Calculated properties

We ran GGA-PBEsol on europium barium titanium oxide (EuBaTi2O6) (P4/mmm, #123) and found that its cell volume per atom is 12.1 Å³/atom.

When anatase (TiO2) (ε_[001] = +1%, uniaxial) is calculated with GFN1-xTB (tight binding) (remark: without LO-TO splitting), the maximum zone-center phonon frequency (no LO-TO splitting) is 539 cm⁻¹. Measurements on unstrained TiO2 (anatase, I41/amd) find a highest zone-centre phonon of 639 cm⁻¹ (powder, Raman).

We ran SevenNet-0+D3(BJ) (machine-learned potential) on GeSi2N4 (Pm) (-3% uniaxial strain along [001]) and found that its energy relative to the unstrained structure is 7.795 meV/atom and its axial stress under uniaxial loading (tensile positive) is -7.341 GPa.

We ran r²SCAN on strontium hafnium titanium oxide (Sr3HfTiO7) (I4mm, #107) (under biaxial strain of -1% in the (110) plane) and found that its length of lattice vector a is 4.012 Å, its unit cell dimension c is 20.37 Å, its ρ_calc is 6.090 g/cm3, its mean NN distance is 2.121 Å, its shortest Hf nearest-neighbour distance is 2.006 Å and its longest Hf bond length in the first coordination shell is 2.080 Å.

We ran rev-vdW-DF2 on BiCrS2Br2 (Pmm2, #25) (ε_[010] = +3.6%, uniaxial) and found that its DOS within ~0.2 eV of EF is 0.259 states/eV per atom, its DOS spin polarization near EF is 98.99 %, its highest spin moment of any atom is 3.019 Bohr magnetons, its energy relative to the unstrained structure is 6.502 meV/atom and its axial stress under uniaxial loading (tensile positive) is 2.282 GPa.

When Pt3IrGeSi3 (Pm, #6) is calculated with GGA-PBE, the cell volume per atom is 15.5 Å³/atom.

We ran LDA+U on MnHgSe2 (Cm) and found that its highest spin moment of any atom is 4.465 Bohr magnetons.

We ran MACE-MPA-0 (machine-learned potential) on MnZnSe2 (P-6m2) and found that its modulus of rigidity (Hill average) is 12.72 GPa, its Young's modulus (Voigt–Reuss–Hill average) is 35.23 GPa, its c11 is 77.41 GPa, its c12 is 65.78 GPa, its c13 is 31.90 GPa and its c33 is 62.38 GPa.

We ran GGA-PBEsol on K2NiF4-type Ba2ZrO4 and found that its static relative permittivity is 36.1.

We ran MACE-MPA-0+D3(BJ) (machine-learned potential) on tin mercury zinc telluride (SnHgZnTe3) (Cm, #8) and found that its lowest zone-center optical phonon frequency (negative if imaginary) is 21.52 cm⁻¹.

When ordered Hf0.5Ti0.5Ge (Amm2, #38) is calculated with GGA-PBEsol, the enthalpy of formation is -0.53 eV/atom.

When GeTiO4 (P63mc, #186) is calculated with SevenNet-0+D3(BJ) (machine-learned potential), the enthalpy of formation is -2.29 eV/atom.

We ran rVV10 on FePS3 (C2/m) and found that its shortest Fe nearest-neighbour distance is 2.502 Å and its longest Fe bond length in the first coordination shell is 2.558 Å.

When ordered W0.5Mo0.5N (P-3m1, #164) (under biaxial strain of -1% in the (11-20) plane) is calculated with GGA-PBEsol, the strain perpendicular to the (11-20) plane is 0.793 %.

When cubic Cs3AlF6 (ε_[111] = +1%, uniaxial) is calculated with MACE-MPA-0 (machine-learned potential), the energy relative to the unstrained structure is 0.166 meV/atom and the axial stress under uniaxial loading (tensile positive) is 0.251 GPa.

We ran r²SCAN on Sb2FeGaO6 (R3) (-3% biaxial strain in the (0001) plane) and found that its calculated VBM–CBM gap is 1.48 eV.

When molybdenum rhenium sulfide (Mo3ReS8) (Imm2, #44) is calculated with rev-vdW-DF2, the cell volume per atom is 17.7 Å³/atom.

When magnesium zinc indium oxide (MgZnIn4O8) (F-43m, #216) (under biaxial strain of -3% in the (001) plane) is calculated with GGA-PBE, the effective mass of electrons is 0.21 m_0.

When BeBrCl (Ima2) (+1% uniaxial strain along [001]) is calculated with r2SCAN+D3(BJ), the longest Cl bond length in the first coordination shell is 2.025 Å and the average transverse strain is -0.278 %.

When Ti6AlBSb (P-6, #174) is calculated with GGA-PBE, the length of lattice vector a is 7.054 Å, the unit cell dimension c is 3.384 Å, the ρ_calc is 5.087 g/cm3 and the mean NN distance is 2.553 Å.

When FeB3N4 (P-6m2, #187) is calculated with GFN1-xTB (tight binding) (remark: without LO-TO splitting), the maximum zone-center phonon frequency (no LO-TO splitting) is 1479 cm⁻¹.

When delta-WN (P-6m2) (+3.6% uniaxial strain along [1-100], other dimensions held) is calculated with AM05, the DOS within ~0.2 eV of EF is 0.552 states/eV per atom and the average band velocity magnitude at EF is 6.623 10⁵ m/s.

We ran r²SCAN on lutetium sulfide (LuS2) (P4/nmm, #129) and found that its enthalpy of formation is -1.83 eV/atom.

When beryllium zinc hydride (Be2ZnH6) (C222, #21) is calculated with PBE+D3(BJ), the calculated VBM–CBM gap is 5.24 eV.